Sn3Cu2AuNi6 in P-3m1, #164 by DFT-PBEsol => atomic volume 13.3 Å3/atom
CuAlCr4S8 in F-43m, at 12 GPa by SevenNet-0 (machine-learned potential) => atomic volume 15.8 Å3/atom
ordered AlTe0.375Se0.375S0.25 in P3m1, #156 by PBE+D3(BJ) => atomic volume 25.8 Å3/atom
OsMnTi2 in Fm-3m, #225, pressure: 1.5 GPa by SCAN => atomic volume 13.7 Å3/atom
Co3Ti3Ge2Si in P-6, #174 by PET-OMat-S (machine-learned potential) => atomic volume 13.5 Å3/atom
Ni2FeMo in P4/mmm, #123 by DFT-PBE => atomic volume 12.3 Å3/atom
ordered Hf0.25Zr0.75C in P-43m, #215 by DFT-PBE => atomic volume 16.3 Å3/atom
PtNiSi in F-43m, at 20 GPa by DFT-PBE => atomic volume 13.5 Å3/atom
K3As in Fm-3m, #225 by PET-MAD-S 1.6 (machine-learned potential) => atomic volume 32.7 Å3/atom [experiment: K3As (P63/mmc): volume = 36.99 Å³/atom (diffraction)]
Cr2WB3 in Amm2, #38, -1% equibiaxial strain in (001) by PET-OMat-S (machine-learned potential) => atomic volume 9.0 Å3/atom
Pb3HfZr2O9 in Cmmm by DFT-PBEsol => atomic volume 14.1 Å3/atom
BiLi in P4/mmm, #123 by PW91 => atomic volume 24.1 Å3/atom